First-principles data

Q: What does r²SCAN give for CoSn (space group P6/mmm)?
A: The largest site-resolved magnetic moment is 1.11 Bohr magnetons, the saturation magnetization is 0.00 T, the magnitude of the spin polarisation P at the Fermi energy is 0.00 % and the magnetic energy difference ΔE = E_other − E_FM (lowest-energy other order) is -27 meV per magnetic atom.

Q: What does r²SCAN give for orthorhombic LiGe2N3 (space group Cmc2_1, no. 36)?
A: The theoretical density is 4.86 g/cm^3, the E_hull (compound itself excluded from the hull) is -120 meV/atom and the E_coh is 4.40 eV atom⁻¹.

Task: estimate the a switching path (energies and Berry phases in r2SCAN+rVV10) result for K2MnBr5 (space group I4mm).
Answer: theoretical polarization switching field 44.5 MV/cm

Q: What does r²SCAN give for orthorhombic Sr3Rh2 (space group Cmmm, no. 65)?
A: The largest site-resolved magnetic moment is 0.29 Bohr magnetons, the saturation magnetization is 0.04 T, the magnitude of the spin polarisation P at the Fermi energy is 0.00 % and the magnetic energy difference ΔE = E_other − E_FM (lowest-energy other order) is 5 meV per magnetic atom.

Task: estimate the r2SCAN+rVV10 result for NbSe5 (space group Cmcm).
Answer: E_f -0.48 eV atom⁻¹

Q: What does r²SCAN give for orthorhombic ErNiSn (space group Pnma, no. 62)?
A: The average volume per atom is 19.7 Å3/atom.
In the lab, ErNiSn (Pnma) shows a volume of 19.88 Å³/atom (diffraction).

Task: estimate the r²SCAN result for orthorhombic U3Ru4P4 (space group Immm, no. 71).
Answer: average volume per atom 16.0 Å3/atom

Q: What does Boltzmann equation in r2SCAN+U give for Mn5O8 (space group C2/m)?
A: The relative contribution of phonon coherences to the lattice thermal conductivity at 300 K (BTE, r2SCAN+U) is 2.00 % and the r2SCAN+U average phonon linewidth-to-frequency ratio at 300 K is 1.0 %.